Calculations on cubic AlLaO3 (-0.5% biaxial strain in the (001) plane) with PBEsol yield a calculated energy band gap of 3.36 eV. In the lab, unstrained AlLaO3 (perovskite, R-3c) shows a band gap of 5.6 eV.
Calculations on orthorhombic perovskite BaS3Zr (+3% biaxial strain in the (010) plane) with PBE yield a calculated energy band gap of 1.02 eV. In the lab, unstrained BaS3Zr (perovskite, Pnma) shows a band gap of 1.73 eV (direct, UV-Vis and photoluminescence).
Calculations on CNbSiW [R3m, #160] with rSCAN yield a calculated energy band gap of 0.00 eV.
With r2SCAN, we obtain for a sheet of CuF2 (+2.4% biaxial strain in its plane) a calculated energy band gap of 1.62 eV.
Calculations on BaCaAu2Si2 [Pmm2] (-3% uniaxial strain along [001]) with PBE yield a calculated energy band gap of 0.00 eV.
Calculations on tetragonal SrHfO3 [I4/mcm] with r2SCAN yield a calculated energy band gap of 4.65 eV. Experiment gives SrHfO3 (cubic perovskite, Pm-3m) a band gap of 6.1 eV.
Calculations on AlGa2N4Y [Pm, #6] with HSE06@PBE yield a calculated energy band gap of 2.54 eV.
Calculations on Lu [P63/mmc, #194] (at 4 GPa) with PBEsol yield a calculated energy band gap of 0.00 eV. Experiment gives Lu (P63/mmc) at ambient pressure a band gap of 0 eV (a metal, no gap).
With PBEsol, we obtain for BiClO2Sr [Cmcm, #63] a calculated energy band gap of 3.30 eV. As measured, it has a band gap of 3.5 eV (powder).
With HSE06, we obtain for SrBaMg4Sb4 [P2/m] a calculated energy band gap of 1.39 eV.
Calculations on Al8Cu3Ru [C2, #5] with PBE yield a calculated energy band gap of 0.00 eV.
With PBEsol, we obtain for O5Sn3Zn2 [I4/mmm, #139] a calculated energy band gap of 0.00 eV.
With HSE06@PBE, we obtain for Ta2O5 [Pmmn] (+1.5% uniaxial strain along [010], other dimensions held) a calculated energy band gap of 4.05 eV. As measured, unstrained Ta2O5 (phase not stated) has a band gap of 4.0 eV (approximate).
Calculations on ordered Si0.5Ge2.5N4 [Pm, #6] with LDA yield a calculated energy band gap of 2.60 eV.
Calculations on WMo3Se2Te6 [Pm] with HSE06@PBE yield a calculated energy band gap of 1.13 eV.
Calculations on Hf3O8Sn [P-4m2, #115] with GW (G₀W₀@PBE) yield a calculated energy band gap of 4.00 eV.